Computed values

- Ti₃TaCo₄ (R3̄m): PET-OMat-S (machine-learned potential) compression modulus 168 GPa
- NaSc₂SbO₆ (R3): SevenNet-0 (machine-learned potential) compression modulus 120 GPa
- Mg₄IrNiIn₂ (P6̄m2): DFT (r2SCAN) compression modulus 82 GPa
- ScBi₂Sb (Cmc2₁): DFT (PBEsol) compression modulus 58 GPa
- Cu₃NbS₄ (I4̄2m), keeping the Cu₃NbSe₄ lattice: DFT (PBEsol) compression modulus 36 GPa
- LiTiRhPb (F4̄3m), keeping the LiZrRhPb lattice: hybrid DFT (HSE06) compression modulus 90 GPa
- Ag₂MnTeO₆ (R3): SevenNet-0+D3(BJ) (machine-learned potential) compression modulus 90 GPa
- C₁₄H₈Se₂ (P2₁/c), keeping the C₁₄H₈S₂ lattice: rVV10 compression modulus 21 GPa
- Au₂Mo₂O₇ (P1̄), keeping the Ag₂Mo₂O₇ lattice: DFT (PBEsol) compression modulus 52 GPa
- Cd₂HgSe₃ (P3m1): DFT (PBEsol) compression modulus 52 GPa
- CsRbZnFeH6 (P3m1): hybrid DFT (HSE06) compression modulus 27 GPa
- LiBGeS₄ (I4̄): PET-MAD-S 1.6 (machine-learned potential) compression modulus 45 GPa
- Ag₂CuPS₄ (Aem2): MACE-MPA-0 (machine-learned potential) compression modulus 56 GPa
- TaW₅Mo (Fmm2): DFT (PBEsol) compression modulus 299 GPa
- Ba₂CoZnSe₆ (Fm3̄m): MACE-MPA-0 (machine-learned potential) compression modulus 48 GPa
- CaI₂ (Pnma): DFT (r2SCAN) compression modulus 13 GPa
- Ag₂CuRu₂ (I4/mmm): hybrid DFT (HSE06) compression modulus 125 GPa
- WSi (P2₁3): MACE-MPA-0 (machine-learned potential) compression modulus 239 GPa
- Pt₃Ni₂CuAl₆ (Cmmm): PET-OMat-S (machine-learned potential) compression modulus 162 GPa
- MgAl₂PbO₆ (R3), keeping the MgAl₂GeO₆ lattice: DFT (r2SCAN) compression modulus 284 GPa
- CaIn₃ (Pm3̄m), keeping the CaPb₃ lattice: MACE-MPA-0 (machine-learned potential) compression modulus 19 GPa
- TaP (Fm3̄m): hybrid DFT (HSE06) compression modulus 203 GPa; vs experiment: TaP (I41md): bulk modulus = 225 GPa (synchrotron XRD in a diamond anvil cell)
- Zn₂SbTi₃O₈ (R3̄m), keeping the Zn₂SbNi₃O₈ lattice: PET-OMat-S (machine-learned potential) compression modulus 193 GPa
- MnV2B4 (Immm): MACE-MPA-0 (machine-learned potential) compression modulus 263 GPa